Computed values

α-divanadium pentoxide in Pmmn, no. 59, arsenic-for-vanadium substitution (As(V)), doped with 12.5% arsenic; SCAN+rVV10; computed maximum bandgap in the neighbourhood of the Fermi energy: 1.635 eV; computed highest occupied to lowest unoccupied eigenvalue gap: 1.635 eV; vs observed: undoped V2O5 (orthorhombic layered (Pmmn)): optical gap = 2.3 eV (single crystal, 300 K, transmission EELS)
ordered PbSe₀.₄Te₀.₆(100) surface in Immm, no. 71, d_slab = 8.9 Å; CHGNet 0.3.0 (machine-learned potential) (remark: doubtful: the cells may differ in a second way, such as a distortion that only some of them made, so their differences needn't come from the stated change); surface energy γ: 0.15 J/m^2
Ca₃PCl₃ perovskite; HSE06; computed E_g: 2.82 eV
Mn5Si3-type Zr5Si3 in P63/mcm, Cd substituting for Si, 1 in 12; r2SCAN+rVV10; average DOS within approximately ±0.4 eV of the Fermi level: 0.506 states/eV per atom
Sr₂AlO₃H in I4mm, no. 107, neutral hydrogen vacancy (V(H)), supercell size: 35 atoms; r2SCAN+D3(BJ)-ATM; cell spin magnetic moment: 1 μB; maximum site-projected spin moment: 0.040 μB
Y₄CoCu₃ in Pmm2, no. 25, palladium-for-copper substitution (Pd(Cu)) (site 3 of 3), site fraction 1/12; HSE06 (remark: doubtful: it includes the strain energy of another functional's geometry); ΔE_sub: -1.68 eV
NiAlGe in F-43m, (110) surface, 7.9 Å film; HSEsol; computed E_g: 0.00 eV
Sn₃O₄ (tritin tetraoxide) in P2₁/c, no. 14, cadmium-for-tin substitution (Cd(Sn)) (6-fold site), site fraction 1/12; r2SCAN+rVV10; lattice parameter a: 7.898 angstrom; b-axis length: 4.717 angstrom; unit-cell edge length c: 5.958 angstrom; avg. dopant–NN distance (6 neighbors): 2.267 angstrom; relative change in mean atomic volume: -2.153 %
CaYPt₂ in P4/mmm, no. 123, neutral antisite calcium on the yttrium sublattice (Ca(Y)), 32-atom simulation cell, with respect to the elemental phases; HSE06 (remark: doubtful: it includes the strain energy of another functional's geometry); defect formation enthalpy ΔH_f: 0.94 eV
VNi₃(100) surface in Pmmn, no. 59, d_slab = 8.1 Å; HSE12s; average DOS within approximately ±0.2 eV of the Fermi level: 0.579 states/eV per atom
ordered Mg₀.₆Zn₀.₄(100) surface in Immm, no. 71, d_slab = 8.8 Å; r2SCAN+D3(BJ); workfunction: 4.08 eV
MgBeCd₂Te₄ in Cm, no. 8; r2SCAN; electron effective mass m*: 0.14 m0
Sc₆P₂As₃Sb in C2/m, no. 12; PET-OMat-S (machine-learned potential); bulk elastic modulus: 82 GPa
CaLaS₂, (110) film, parent-cubic {100} orientation, thickness of about 12 Å, with replacement of the outermost calcium by strontium; WC; workfunction: 1.82 eV
Mg₂TaN₃(100) surface in Cmc2₁, no. 36, d_slab = 10.1 Å; PBEsol; valence band maximum below the vacuum level: 4.79 eV
CuHg2AlS4 in I-4, Au substituting for Hg (site 2 of 2), 1 in 10; vdW-DF-cx (remark: doubtful); cell spin magnetic moment: 0.390 μB; maximum site-projected spin moment: 0.067 μB
Mg₁₂B₂₃C in R32, no. 155, distant pair; HSE06 (remark: doubtful: it includes the strain energy of another functional's geometry); pair interaction energy (negative = attractive): -0.016 eV
Au₅Ag in P4/mmm, no. 123, copper-for-silver substitution (Cu(Ag)), site fraction 1/4; HSE06; ΔE_sub: 0.12 eV
LiInP₂O₇ (lithium indium pyrophosphate) in P2₁, no. 4, zinc-for-indium substitution (Zn(In)), site fraction 1/4; B1WC; computed maximum bandgap in the neighbourhood of the Fermi energy: 5.121 eV; cell spin magnetic moment: 1 μB; maximum site-projected spin moment: 0.230 μB
Ti₅CrRh₄(110) surface in P4/mmm, no. 123, d_slab = 8.4 Å; PBEsol; average DOS within approximately ±0.2 eV of the Fermi level: 1.031 states/eV per atom; spin polarisation near the Fermi level: -9.59 %; maximum site-projected spin moment: 2.024 μB
Ca₄Sb₂N, (100) film, film thickness ~10 Å, plane indexed on the ordered lattice, Ba replacing the outermost Ca atoms; HSE06 (remark: doubtful: this k-mesh is coarse for a metal); workfunction: 3.89 eV
ζ′-Au₅Sn; LDA; average DOS within approximately ±0.4 eV of the Fermi level: 0.285 states/eV per atom
Y₄N₂STe₂ in C2/m, no. 12; PBEsol; hole conductivity effective mass (directional harmonic mean): 0.320 m0; median energy of optical excitations: 4.435 eV
Ba₂PtPdGa₆(112̄0) surface in R3̄m, no. 166, d_slab = 13.1 Å; HSE06 (remark: doubtful: it includes the strain energy of another functional's geometry); surface energy γ: 0.80 J/m^2